| crystal | space group | case | experiment | method | remark | result |
|---|---|---|---|---|---|---|
| ScMnPb | P63/mmc | - | - | PBEsol+SOC | - | net moment 0.9 μB/atom |
| MgY2HfO6 | R3 | - | - | HSE | - | lattice constant a 5.538 Å; lattice constant c 14.36 Å; density 6.224 g/cm³; mean distance to the nearest neighbour 2.094 Å; mean distance from Y to its 6 nearest neighbours 2.289 Å |
| SrFeCoSi2 | F222 | - | - | PBEsol+DMFT | - | largest lasting moment of a d shell in the paramagnet 0.302 μB; largest instantaneous moment of a d shell 1.701 μB; mass enhancement of the quasiparticles 1.319 |
| Li2ZrF6 | P-31m | - | volume = 11.12 Å³/atom (diffraction) | PET-MAD-S 1.6 (machine-learned potential) | - | volume 11 Å³/atom |
| CaMgTe2 | R-3m | - | - | PET-OMAD-S (machine-learned potential) | - | volume 28 Å³/atom |
| Mg3Pd6Ag2Au | C2/m | (001) plane strained biaxially by +0.8% | - | MVS | - | density of states within about 0.4 eV of the Fermi level 0.297 states/eV per atom |
| γ-Ge3N4 | - | under uniaxial strain of +2% in the [001] direction, other dimensions fixed | - | HSE | - | theoretical band gap 3.3 eV |
| CaAl2Si2O8 | P-3 | - | CaAl2Si2O8 (P-1): volume = 12.87 Å³/atom (diffraction) | LDA | - | volume 12 Å³/atom |
| GaAl5As6 | C222 | - | - | HSE12 | - | theoretical smallest direct gap 2.333 eV |
| WSiC2 | Pmc21 | - | - | SevenNet-0 (machine-learned potential) | - | volume 11 Å³/atom |
| Nb2S3Se | Pm | - | - | r2SCAN+D3(BJ) | - | energy of formation -1.2 eV/atom |
| B2PN | P-4m2 | - | - | GFN1-xTB (tight binding) | - | transverse speed of sound in a polycrystal 7.823 km/s; elastic Debye temperature 1240 K |
| Nb4GeSn3 | P-43m | - | - | TM | - | density of states within about 0.2 eV of the Fermi level 1.235 states/eV per atom |
| MgZrFe4 | F-43m | - | - | GGA-PBEsol | - | theoretical band gap 0.0 eV |
| IrB | Cmcm | - | - | HSE | - | density of states within about 0.2 eV of the Fermi level 0.070 states/eV per atom; energy relative to the P4/nmm structure -48.37 meV/atom |
| Hg3Zn2S5 | R3m | - | - | PET-MAD-S 1.6 (machine-learned potential) | - | elastic constant C44 16.97 GPa; Poisson's ratio (Hill average) 0.360; longitudinal speed of sound in a polycrystal 3.691 km/s; transverse speed of sound in a polycrystal 1.728 km/s; elastic Debye temperature 202.7 K |
| LaYAgZn | F-43m | - | - | r²SCAN | - | lattice constant a 7.408 Å; density 6.553 g/cm³; mean distance to the nearest neighbour 3.208 Å |
| Na2RuO2Cl4 | I4/mmm | - | - | r²SCAN | doubtful | mean electron mass 2.67 m_e |
| FeB2 | Pmmn | - | - | r²SCAN | - | energy of formation -0.1 eV/atom |
| Mg3Cd2HgS6 | P3m1 | - | - | HSE | - | lattice constant a 4.104 Å; lattice constant c 19.88 Å; density 3.954 g/cm³; mean distance to the nearest neighbour 2.485 Å |
| AlBN2 | Cm | (001)-plane biaxial strain: +1.5%, cell clamped out of plane | - | rev-vdW-DF2 | - | theoretical smallest direct gap 3.445 eV |
| Zn3Se2Te | Imm2 | (001) plane strained biaxially by +1.5% | - | HSE | - | theoretical smallest direct gap 2.070 eV |
| BaTiNb2O8 | P-3m1 | - | - | HSE | - | density 4.069 g/cm³; mean distance to the nearest neighbour 1.913 Å; lattice constant a 5.765 Å; lattice constant c 7.075 Å; mean distance from the Nb site to its 4 nearest neighbours 1.835 Å |
| cubic TiS2 | - | - | TiS2 (P-3m1): bulk modulus = 45.9 GPa | r²SCAN | - | bulk modulus 54 GPa |